| Crystal | Symmetry | System | experiment | Theory | Remark | Result |
|---|---|---|---|---|---|---|
| β-NaS | No. 194 | - | NaS (R-3m): volume = 26.23 Å³/atom (diffraction) | PBE+D3(BJ) | - | V/N 21.3 Å³ per atom |
| TbNi4Si | Cmmm | -1% biaxial strain in the (001) plane | - | PET-OMat-S (machine-learned potential) | - | strain energy 2.199 meV atom⁻¹; average in-plane stress (tensile positive) -2.671 GPa |
| CoCuAl2 | No. 160 | - | - | EAM (force field) | doubtful: it relaxed to a cell whose proportions differ from the given one's by over 8% | V/N 14.0 Å³ per atom |
| Pb2SnTiO6 | No. 123 | at 12 GPa | - | CHGNet 0.3.0 (machine-learned potential) | - | V/N 12.5 Å³ per atom |